Calculated properties

VNbMgO2F8 [#8] | SevenNet-l3i5+D3(BJ) (machine-learned potential) | cell volume per atom: 15.3 Å3/atom
TaFeSr2O6 [#225] | r²SCAN (remark: not the ground state) | cell volume per atom: 12.6 Å3/atom [experimental value: TaFeSr2O6 (P21/c): volume = 12.57 Å³/atom (diffraction)]
GaFeO3 [#194] | r²SCAN (remark: not the ground state) | cell volume per atom: 10.4 Å3/atom
Mg2Al2S3Te2 [P-3m1], -1.6% biaxial strain in the (0001) plane | MACE-MPA-0+D3(BJ) (machine-learned potential) | cell volume per atom: 23.2 Å3/atom
CoLaSi [#109] | MACE-MPA-0 (machine-learned potential) | cell volume per atom: 20.1 Å3/atom
KHI2 [I4/mcm] | GGA-PBEsol | cell volume per atom: 33.6 Å3/atom
CuPd2Ga [#225] | MACE-MPA-0 (machine-learned potential) | cell volume per atom: 14.1 Å3/atom
NiAs-type MgSe [P63/mmc], +1% biaxial strain in the (0001) plane | r²SCAN | cell volume per atom: 20.8 Å3/atom
AuYLaGe [#38] | HSE06 | cell volume per atom: 26.0 Å3/atom
Cd3Zn3S2Te4 [P3m1] | MACE-MPA-0 (machine-learned potential) | cell volume per atom: 29.8 Å3/atom
Pb2Cd2SeS3 [#5] | GGA-PBEsol | cell volume per atom: 23.2 Å3/atom
GaIn3Sc3N7 [#160], biaxially strained by +1% in the (0001) plane | PET-OMat-S (machine-learned potential) | cell volume per atom: 12.1 Å3/atom
Li3F2Cl [P-3m1] | MS1 | cell volume per atom: 10.9 Å3/atom
Sc3Rb3Te4Se2 [#12] | r²SCAN | cell volume per atom: 32.1 Å3/atom
IrPbAgH6 [#156] | r²SCAN | cell volume per atom: 11.4 Å3/atom
CuPt2Sc [#139] | GGA-PBEsol | cell volume per atom: 14.9 Å3/atom
ZnLa2BaO5 [#140] | r²SCAN | cell volume per atom: 15.3 Å3/atom [experimental value: volume = 15.38 Å³/atom (diffraction)]
WZnN2 [#194] | r²SCAN | cell volume per atom: 9.9 Å3/atom
LiCuZnSnS2Se2 [P1] | GGA-PBEsol | cell volume per atom: 21.6 Å3/atom
MgGeP2O8 [#12], +1% strain applied along the [001] axis | r²SCAN | cell volume per atom: 10.5 Å3/atom
Ru4Nb3Ta [#44] | r²SCAN | cell volume per atom: 15.8 Å3/atom
SnPd6Nb [#123] | r2SCAN+SOC | cell volume per atom: 15.7 Å3/atom
A15 PtV3 [#223], -0.75% strain applied along the [110] axis | r²SCAN | cell volume per atom: 13.6 Å3/atom [experimental value: unstrained PtV3 (Pm-3n): volume = 13.95 Å³/atom (diffraction)]
SnAlAgTe2S2 [#5] | r²SCAN | cell volume per atom: 29.0 Å3/atom
Al2Mg6La [#123] | AM05 | cell volume per atom: 23.1 Å3/atom
GaAl2Mn6V3 [#71] | GGA-PBEsol (remark: doubtful) | cell volume per atom: 11.8 Å3/atom
In2CdTeSSe2 [#1] | PET-OMAD-S (machine-learned potential) | cell volume per atom: 29.1 Å3/atom
RhFeSrP2 [#119] | GGA-PBEsol | cell volume per atom: 17.0 Å3/atom
Tl2NaKO2 [#8] | r2SCAN+D3(BJ)-ATM | cell volume per atom: 21.4 Å3/atom
MgPb5SSe5 [P2/m], +3% biaxial strain in the (001) plane | r²SCAN | cell volume per atom: 28.4 Å3/atom
L10 PtZn [#123] | HSE06 | cell volume per atom: 14.3 Å3/atom [experimental value: volume = 14.40 Å³/atom (diffraction)]
VCs2F4 [#139] | r2SCAN+D3(BJ) | cell volume per atom: 18.8 Å3/atom